DFT results

DFT-HSE06 gives La3Mg2Nb3O14 [P1] a calculated minimum vertical gap between the valence and conduction bands of 4.69 eV. r2SCAN, at 300 K with vibrations predicts that Y5Ru2O12 [C2/m] has an equilibrium volume at 300 K (r2SCAN + phonons) of 13.21 Å3/atom. DFT-r2SCAN predicts that CdO7SbSnY [Imma] has a ΔEf of -2.22 eV atom⁻¹. DFT (LDA) predicts that Heusler Cu2DyIn (compare: mixture) (remark: 4f levels left out) has a volume in the local-density approximation of 16.67 Å3/atom and an energy of formation ΔEf (DFT-LDA) of -0.369 eV atom⁻¹. In experiments on it, the volume is 17.91 Å³/atom (diffraction). r2SCAN+U predicts that Ca2FeOsO6 [Cm] has an atomic volume of 11.4 Å3/atom. DFT-r2SCAN gives a (112) slab of Be2N8Si5 [P-42m] (remark: may be polar) a surface energy of 3.32 J m-2. DFT-r2SCAN predicts that AlN [P42/mnm] (temperature: 300) has a r2SCAN Boltzmann-transport lattice thermal conductivity κl along the best-conducting direction at 300 K of 320.48 W/(m·K), a direction-averaged phonon thermal conductivity of the isotopically pure crystal at 300 K from the Boltzmann transport equation with r2SCAN of 251.22 W/(m·K), a four-phonon scattering fraction for heat-carrying modes at 300 K from the Boltzmann transport equation with r2SCAN of 2.0 %, a Λ at κ_cum/κL = 0.5 (r2SCAN phonon BTE, 300 K) of 306.1 nm, an a-axis lattice thermal conductivity at 300 K (r2SCAN, phonon BTE) of 216.24 W/(m·K) and a lattice contribution to the thermal conductivity along b at 300 K (Boltzmann transport, r2SCAN meta-GGA) of 216.24 W/(m·K). As measured, AlN (P63mc) has a thermal conductivity of 285 W/(m K) (300 K). r2SCAN+U predicts that O4SiV2 [Fd-3m] has a Λ50 (r2SCAN+U phonon BTE, 300 K) of 89.6 nm, a four-phonon contribution to the total scattering rate of heat-carrying phonons at 300 K (BTE, r2SCAN+U) of 3.7 % and an increase in κL for isotopically pure versus natural material at 300 K in r2SCAN+U of 0.3 %. DFT-HSE06 predicts that MgN4Zn5 [C2] has a calculated minimum vertical gap between the valence and conduction bands of 1.30 eV, a crystal density of 5.94 g/cm3 and a formation energy with respect to competing phases of 113 meV per atom. rev-vdW-DF2 predicts that FeGeMo [F-43m] has a total magnetic moment per atom of 0.00 μ_B/atom. DFT-r2SCAN predicts that N7Zr8 [Fm-3m] has a G-modulus of 125 GPa and a Young's modulus of 320 GPa. DFT-r2SCAN gives ReSi [P-6m2] a K0 of 255 GPa.